DFT results

When SrCu2SiS4 [I-42m] is calculated with GGA-PBEsol, the theoretical minimum vertical band gap is 1.320 eV. Experiment gives SrCu2SiS4 (P31) a smallest direct gap of 3.4 eV (powder, diffuse reflectance). When wurtzite GaP [P6₃mc, #186] ((101̄0) plane strained biaxially by -0.75%) is calculated with M06-SX, the theoretical minimum vertical band gap is 2.254 eV. As measured, GaP (P63mc) has a band gap of 2.19 eV (nanostructure, film, 10 K, photoluminescence excitation). We ran HSE06 hybrid DFT on Na₂AuCl (sodium gold chloride) [Fm3̄m, #225] and found that its theoretical minimum vertical band gap is 2.139 eV. When Al3BP3As [Pmm2] (-0.5% biaxial strain in the (001) plane) is calculated with MS2, the theoretical minimum vertical band gap is 1.211 eV.